{"formula": "YScInN3", "sg": "P3m1", "xc": "DFT-LDA", "calculated direct band gap [eV]": 1.951}
{"formula": "matlockite-type BiOBr", "xc": "RPBE+D3", "c33 [GPa]": 30.24, "c44 [GPa]": 15.62, "Hill-averaged Poisson ratio": 0.255}
{"formula": "Fe2NF", "sg": "R-3m", "xc": "DFT (PBE)", "magnetic moment [μ_B/atom]": 0.79}
{"formula": "TiMoCoAl", "sg": "Pmmm", "xc": "PET-OMat-S (machine-learned potential)", "mean atomic volume [Å3/atom]": 14.1}
{"formula": "ordered Si0.875Ge0.125", "sg": "P-43m", "xc": "GFN1-xTB (tight binding)", "K0 [GPa]": 82}
{"formula": "KIn2CSb", "sg": "P4mm", "case": "+1.5% biaxial strain in the (001) plane", "xc": "r2SCAN meta-GGA", "calculated E_gap [eV]": 0.00}
{"formula": "ThCu2Si2", "sg": "I4/mmm", "xc": "PET-OMat-S (machine-learned potential)", "remark": "without LO-TO splitting", "highest-frequency Γ mode without LO–TO splitting [cm^-1]": 388}
{"formula": "open-framework Si (Si24)", "sg": "Cmcm", "case": "-1.5% isotropic strain within the (001) plane", "xc": "spline MEAM (force field)", "remark": "without LO-TO splitting", "highest-frequency Γ mode without LO–TO splitting [cm^-1]": 614, "experiment": "unstrained Si (diamond, Fd-3m): highest zone-centre phonon 15.56 THz (Raman spectroscopy)"}
{"formula": "RuCuAl", "sg": "F-43m", "xc": "DFT (PBEsol)", "lowest ω_opt(Γ) (< 0 if imaginary) [cm^-1]": 221.6}
{"formula": "La4AgAlSn2", "sg": "C2/m", "xc": "PET-OMAD-S (machine-learned potential)", "remark": "without LO-TO splitting", "highest-frequency Γ mode without LO–TO splitting [cm^-1]": 229}
{"formula": "BN", "sg": "Fmm2", "case": "uniaxial strain ∥ [100]: +1.2%", "xc": "DFT-LDA", "remark": "without LO-TO splitting", "highest-frequency Γ mode without LO–TO splitting [cm^-1]": 1377, "experiment": "unstrained BN (hexagonal, AA' stacking, P63/mmc): highest zone-centre phonon 1367 cm⁻¹ (infrared spectroscopy)"}
{"formula": "SnGeSi", "sg": "P3m1", "xc": "r2SCAN meta-GGA", "D(E) averaged from about 0.2 eV below to about 0.2 eV above EF [states/eV per atom]": 0.020}